Computed values

compound  space group  functional  remark  volume [Å^3/atom]  experimental value
Ag₃Pt₂Sc₃  P6̄2m, no. 189  DFT-r2SCAN  -  19  -
BaTa2Se2S4  Cm  DFT-PBEsol  -  27  -
AlNi₂  Pnma, no. 62  PET-OMat-S (machine-learned potential)  -  12  -
In₃Al₂YTe₆  C2/m, no. 12  DFT-PBEsol  -  29  -
Pb₅Ba₃  Cmcm, no. 63  DFT-r2SCAN  -  37  volume = 35.91 Å³/atom (diffraction)
Ti₂Hf₂Mg₄P₃N₅  P1, no. 1  DFT-PBEsol  -  14  -
Nb3Ag  Fm-3m  DFT-r2SCAN  -  18  -
Ag₅Pt  P6̄2m, no. 189  DFT-PBEsol  -  16  -
Ti₃ZrC₂S₂  P3m1, no. 156  PET-OMat-S (machine-learned potential)  -  13  -
Cu₄WNb₃Ti₄  I4mm, no. 107  PET-OMat-S (machine-learned potential)  -  15  -
PtGaAlIn₆O₈  F4̄3m, no. 216  DFT-HSE06  -  15  -
IrLi₂I₅Br  Cm, no. 8  HSE06+D3(BJ)  -  28  -
ordered InAs₀.₃₇₅Sb₀.₆₂₅  Cm, no. 8  DFT-r2SCAN  -  33  -
Ga₂CuAuLa  P4/nmm, no. 129  r²SCAN+rVV10  -  19  -
Mo₃NbC₄  Fmm2, no. 42  DFT-PBEsol  -  10  -
SnWF₅  C2/c, no. 15  DFT-PBEsol  -  15  -
SnTi₃O₈  Immm, no. 71  rigid-ion Morse (force field)  -  11  -
IrCr  Cmmm, no. 65  SevenNet-l3i5 (machine-learned potential)  -  13  -
HgMg₂Se₃  Cc, no. 9  MACE-MPA-0 (machine-learned potential)  -  28  -
ordered Ge₀.₃₇₅Sn₀.₃₇₅Si₀.₂₅  Cm, no. 8  DFT-PBEsol  -  26  -
CuIrO₃  C2/m, no. 12  SevenNet-l3i5 (machine-learned potential)  doubtful: it relaxed to a cell whose proportions differ from the given one's by over 8%  12  -
IrCs₄SO₃  Cm, no. 8  DFT-PBEsol  -  28  -
ordered Ga₀.₅Al₀.₅P  R3̄m, no. 166  r²SCAN+rVV10  -  21  -
Pd5Au4Ag2  P-1  EAM (force field)  -  16  -
InPt₆Mg₅  Immm, no. 71  optPBE-vdW  -  16  -
AlNi₂Ru₄Ti₂Si₃  I4mm, no. 107  PET-OMat-S (machine-learned potential)  -  13  -
Pt₆Pd₂Ru  Immm, no. 71  PET-OMat-S (machine-learned potential)  -  15  -
PtRuW₂  I4/mmm, no. 139  DFT-PBEsol  -  15  -
GaAlInAs₂Sb  P1, no. 1  DFT-r2SCAN  -  27  -
OsTeSe  P2/m  DFT-r2SCAN  -  21  -
Ga₈Rh₅IrLa₄Mg₂  Fmm2, no. 42  DFT-r2SCAN  -  20  -
ScSeCl  Pmmn, no. 59  rVV10  -  25  -